First-principles data

| crystal | symmetry | system | experiment | functional | remark | result |
|---|---|---|---|---|---|---|
| ZnBa2O3 | C2/c, monoclinic | - | - | NEVPT2 | - | Co²⁺ ⁴A_2 → ⁴T_1(F) transition energy 0.948 eV; Co²⁺ ⁴A_2 → ⁴T_1(P) transition energy 2.51 eV |
| CoCr | P4/mmm, tetragonal | - | - | r²SCAN | the magnetic order is undecided | maximum magnetic moment on an individual atom 2.40 Bohr magnetons; saturation magnetic polarisation J_s 0.00 T; absolute spin polarisation at the Fermi level 0.00 % |
| GdS2H | R-3m, rhombohedral | - | - | r2SCAN+rVV10 | - | theoretical density 4.44 g/cm3; energy above the convex hull of competing phases 97 meV per atom; atomisation energy per atom 4.66 eV atom⁻¹ |
| NbGa3 | I4/mmm | - | - | r²SCAN | - | formation energy -0.3 eV atom⁻¹ |
| SnCu2Tl2Te4 | Fmm2, orthorhombic | - | - | a fit to the RPA's screening (on r2SCAN's bands) | - | range-separation parameter 1.19 Å⁻¹ |
| α-thorium dicarbide | C2/c, monoclinic | - | formation enthalpy = -117 kJ/mol (α, monoclinic) | r²SCAN | - | formation energy -0.4 eV atom⁻¹ |
| Nb3SeI3Cl4 | P3m1, trigonal | - | - | DD-r2SCANH with spin-orbit coupling | - | computed band gap 1.7 eV |
| GaFe4Mn | P3m1, trigonal | - | - | r²SCAN | - | theoretical density 8.01 g/cm3; energy above the convex hull of competing phases 111 meV per atom; atomisation energy per atom 4.11 eV atom⁻¹; total density of states (TDOS) at E_F 0.49 per eV per atom |
| T′-PdLa2O4 | - | spin polarization neglected | PdLa2O4 (I4/mmm): density = 7.177 g/cm³ (powder, X-ray) | r²SCAN | - | theoretical density 7.16 g/cm3; atomisation energy per atom 6.15 eV atom⁻¹; total density of states (TDOS) at E_F 0.388 per eV per atom |
| strontium orthoborate | R-3c, rhombohedral | - | - | an estimate of Ce³⁺'s light (r2SCAN+U ΔSCF and a learned potential's force constants, scaled to measurement) | - | estimated E_em (Ce³⁺, 5d→4f) 3.09 eV |
| spinel magnesium ferrite | - | - | density = 4.51 g/cm³ (spinel) | r2SCAN+U | - | theoretical density 4.38 g/cm3; energy above the convex hull of competing phases 44 meV per atom |
| Cd5TeS4 | I-4m2, tetragonal | - | - | the study of doping limits (r2SCAN, against HSE06's band edges) | - | n-type doping limit (E_CBM − E_F) -0.58 eV; VBM-referenced Fermi energy at the hole-doping limit -0.28 eV; lower of the n-type and p-type doping limits -0.58 eV |
| Sr2GeSe4 | Ama2 | - | band gap = 2.0 eV (optical) | G0W0 with spin-orbit coupling | - | computed band gap 3.2 eV |
| GaHg2AgTe4 | I-42m, tetragonal | - | - | r2SCAN with spin-orbit coupling | - | electronic band gap (r2SCAN meta-GGA, SOC included) 0.08 eV |
| AlCuPt2 | P4/mmm, tetragonal | - | - | r²SCAN | - | incompressibility 218 GPa |
| Mg2BiN | P63/mmc | - | - | r²SCAN | - | magnetic moment 0.0 μB per atom |
| ReTa4As4 | I4/m, tetragonal | (310) surface | - | r²SCAN | - | E_surf 1.3 J/m² |
| Pb3NiLu5 | P-62m, hexagonal | - | - | r2SCAN+rVV10 | - | theoretical density 11.70 g/cm3; atomisation energy per atom 4.70 eV atom⁻¹; total density of states (TDOS) at E_F 0.647 per eV per atom |
| MnGe2Te4 | R-3m, rhombohedral | - | - | r2SCAN+rVV10 | - | theoretical density 6.22 g/cm3; energy above the convex hull of competing phases 5 meV per atom; atomisation energy per atom 3.30 eV atom⁻¹; total density of states (TDOS) at E_F 0.31 per eV per atom |
| Sc3NaS4 | P6_3/mmc, hexagonal | - | - | r2SCAN, for its lowest face | - | surface energy 0.63 J/m²; Φ 1.69 eV |
| SnAlAgS4 | I-4, tetragonal | (112) surface | - | r²SCAN | - | E_surf 0.6 J/m² |
| cubic perovskite NbBaO3 | - | (100) surface, slab: large | - | the study of adsorption in HSE06 (starting from r2SCAN's structures) | on one of two sides that nearly tie | hydrogen adsorption energy calculated with the HSE06 hybrid functional -0.406 eV |
| Al2Zn2La | I4/mmm, tetragonal | - | - | r2SCAN, from the Fermi surface | - | directionally averaged Drude plasma energy 4.75 eV |
| barium holmium tantalate | Fm-3m, cubic | - | - | r²SCAN | 4f moments left out | magnetic moment 0.0 μB per atom |
| Al7MnY8O24 | P-1, triclinic | - | - | r2SCAN0 | - | formation energy -3.6 eV atom⁻¹ |
| C6Te2F12 | P21/c | (100) surface | - | r²SCAN | - | E_surf 0.0 J/m² |
| Al3MgSc5 | P6_3/mcm, hexagonal | - | - | r²SCAN | - | theoretical density 2.91 g/cm3; energy above the convex hull of competing phases 13 meV per atom; atomisation energy per atom 3.98 eV atom⁻¹; total density of states (TDOS) at E_F 0.71 per eV per atom |
| La5Ge2Bi2 | Cmce, orthorhombic | - | - | r2SCAN+rVV10 | the magnetic order is undecided | maximum magnetic moment on an individual atom 0.10 Bohr magnetons; saturation magnetic polarisation J_s 0.03 T; absolute spin polarisation at the Fermi level 34 %; energy change from FM to the most stable non-FM ordering 1 meV per magnetic atom |
| WTaKO6 | Ima2, orthorhombic | (011) surface | - | r²SCAN | - | E_surf 0.7 J/m² |
| Ni3Co2Th | Cmmm, orthorhombic | - | - | r²SCAN | - | volume 14 Å^3/atom |
| Nb13Ti3 | Amm2, orthorhombic | (111) surface | - | r²SCAN | - | E_surf 2.1 J/m² |
| Fe2Sr3TeO9 | C2/m, monoclinic | - | - | r²SCAN | - | formation energy -2.3 eV atom⁻¹ |